DFT results

Within SevenNet-0 (machine-learned potential), Hf₅As₅O₂ [C2/m, No. 12] is found to have a shear modulus (Hill average) of 25.26 GPa, a Young's modulus (Hill average) of 70.79 GPa, a Poisson's ratio (Hill average) of 0.402, a longitudinal speed of sound in a polycrystal of 3.882 km/s, a transverse speed of sound in a polycrystal of 1.575 km/s and an elastic Debye temperature of 203.9 K. LuScO2Cl2 [P4mm] was studied in SevenNet-l3i5+D3(BJ) (machine-learned potential) (remark: doubtful: it relaxed to a cell whose proportions differ from the given one's by over 8%), where its shear modulus (Hill average) equals 25.04 GPa, its Young's modulus (Hill average) equals 67.29 GPa, its elastic constant C11 equals 191.9 GPa, its elastic constant C12 equals 78.50 GPa, its elastic constant C13 equals 64.97 GPa and its elastic constant C33 equals 51.71 GPa. Within PBEsol, Cd4S3Se [P3m1] is found to have a shear modulus (Hill average) of 16.62 GPa, a Young's modulus (Hill average) of 45.56 GPa, an elastic constant C11 of 82.05 GPa, an elastic constant C12 of 49.81 GPa and an elastic constant C13 of 42.90 GPa. Within r2SCAN, silicon-III is found to have a shear modulus (Hill average) of 77.46 GPa, a Young's modulus (Hill average) of 181.9 GPa, an energy relative to the Cmcm structure of 77.46 meV/atom, a Poisson's ratio (Hill average) of 0.174, a Vickers hardness (empirical estimate) of 11.70 GPa and a longitudinal speed of sound in a polycrystal of 8.785 km/s. In the lab, Si (Fd-3m) shows a shear modulus of 64 GPa (300 K), a Young's modulus of 160 GPa (298 K), a Poisson's ratio of 0.23 (substrate) and a longitudinal speed of sound of 8.95 km/s (298 K, isotropic average from elastic moduli). In the lab, Si (cubic, Fd-3m) shows a Knoop hardness of 1150 kgf/mm² (298 K). Al₈Cu₃Ir [C2, No. 5] was studied in SevenNet-0 (machine-learned potential), where its shear modulus (Hill average) equals 5.96 GPa and its Young's modulus (Hill average) equals 17.53 GPa. chalcopyrite lithium gallium selenide was studied in PET-OMat-S (machine-learned potential), where its shear modulus (Hill average) equals 18.51 GPa, its Young's modulus (Hill average) equals 47.31 GPa, its elastic constant C11 equals 51.92 GPa, its elastic constant C12 equals 23.36 GPa, its elastic constant C13 equals 29.39 GPa and its elastic constant C33 equals 51.86 GPa. Within SevenNet-0 (machine-learned potential), ordered PbS₀.₅Se₀.₅Te [C2/m, No. 12] is found to have a shear modulus (Hill average) of 5.86 GPa, a Young's modulus (Hill average) of 15.07 GPa, a Poisson's ratio (Hill average) of 0.287, a longitudinal speed of sound in a polycrystal of 1.849 km/s, a transverse speed of sound in a polycrystal of 1.011 km/s and an elastic Debye temperature of 100.1 K. AlCu₉PtIr [Imm2, No. 44] was studied in MACE-MPA-0 (machine-learned potential), where its shear modulus (Hill average) equals 47.98 GPa and its Young's modulus (Hill average) equals 129.9 GPa. GaYN₂ [P3m1, No. 156] was studied in SevenNet-l3i5 (machine-learned potential), where its shear modulus (Hill average) equals 31.41 GPa, its Young's modulus (Hill average) equals 86.92 GPa, its elastic constant C11 equals 172.4 GPa, its elastic constant C12 equals 85.68 GPa, its elastic constant C13 equals 105.4 GPa and its elastic constant C33 equals 186.8 GPa. Sn₂Ag₅Hf [Pmm2, No. 25] was studied in MACE-MPA-0 (machine-learned potential), where its shear modulus (Hill average) equals 16.00 GPa, its Young's modulus (Hill average) equals 44.97 GPa, its Poisson's ratio (Hill average) equals 0.406, its longitudinal speed of sound in a polycrystal equals 3.164 km/s, its transverse speed of sound in a polycrystal equals 1.260 km/s and its elastic Debye temperature equals 157.4 K. Within PET-OMat-S (machine-learned potential), CsCl-type ZrRu is found to have a shear modulus (Hill average) of 80.86 GPa, a Young's modulus (Hill average) of 211.0 GPa, an elastic constant C11 of 343.4 GPa, an elastic constant C12 of 98.77 GPa, an elastic constant C44 of 60.92 GPa and a Poisson's ratio (Hill average) of 0.305. Within optB88-vdW, antimony telluride [R3̄m, No. 166] is found to have a shear modulus (Hill average) of 13.83 GPa, a Young's modulus (Hill average) of 33.15 GPa, an elastic constant C11 of 65.54 GPa, an elastic constant C12 of 17.10 GPa, an elastic constant C13 of 11.26 GPa and an elastic constant C33 of 11.96 GPa. As measured, it has a shear modulus of 18 GPa (polycrystal, 300 K, resonant ultrasound) and a Young's modulus of 45 GPa (polycrystal, 300 K, resonant ultrasound).